Simulation summary

rhombohedral O6TiZn2Zr in R-3 (ordered, space group R-3, 100% unlike pairs) was studied in DFT (PBE), where its density equals 5.345 g/cm³, its mean distance to the nearest neighbour equals 1.986 Å, its lattice constant a equals 5.273 Å and its lattice constant c equals 28.32 Å.

Within DFT (PBEsol), orthorhombic LaNiZn2 in Cmmm (uniaxial strain ε = +1.2% along [010]) is found to have a volume of 18.8 Å³ per atom.

Within DFT (PBE), rhombohedral strontium titanate (SrTiO3) in R3m ((11-20) biaxial strain, ε = +2.25%) (remark: doubtful: the cells may differ in a second way, such as a distortion that only some of them made, so their differences needn't come from the stated change) is found to have a static permittivity of 69.2. In the lab, unstrained SrTiO3 (perovskite, Pm-3m) shows a static permittivity of 300 (298 K).

Within DFT (PBE), monoclinic AuBiCuSn in P2/m (uniaxial strain ε = +0.8% along [010]) (remark: doubtful) is found to have a uniaxial stress, positive in tension of 0.383 GPa.

Within DFT (PBE), SrPbNb2O6 in P4/mmm (+1% biaxial strain in the (001) plane) is found to have a volume of 13.7 Å³ per atom.

monoclinic AlBNSb in Cm was studied in vdW-DF-cx, where its computed band gap equals 0.00 eV.

Within DFT (PBE), monoclinic Al2GeSiY2 in C2/m ((100) biaxial strain, ε = -1.5%) is found to have a lattice constant a of 15.45 Å, a lattice constant b of 3.975 Å, a lattice constant c of 10.24 Å, a density of 4.687 g/cm³, a mean distance to the nearest neighbour of 2.736 Å and a shortest distance from Si to its first shell of neighbours of 2.638 Å.

Within MACE-MPA-0 (machine-learned potential), rhombohedral FePt in R-3m (remark: not the ground state) is found to have a volume of 14.1 Å³ per atom. In experiments on FePt (P4/mmm), the volume is 13.80 Å³/atom (diffraction).

hexagonal C3Nb2Ta in P-6m2 was studied in r2SCAN meta-GGA, where its elastic constant C33 equals 736.8 GPa and its elastic constant C44 equals 47.21 GPa.

Within DFT (PBEsol), tetragonal KLaO6Sn2 in P4/mmm is found to have a lowest optical phonon at the zone centre (negative if imaginary) of 35.71 cm⁻¹.

TiNiGePb in Pmn21 was studied in MS2, where its density of states within about 0.2 eV of the Fermi level equals 0.389 states/eV per atom.

monoclinic C2Ge7Sn3 in Cm was studied in r2SCAN meta-GGA, where its volume equals 21.4 Å³ per atom.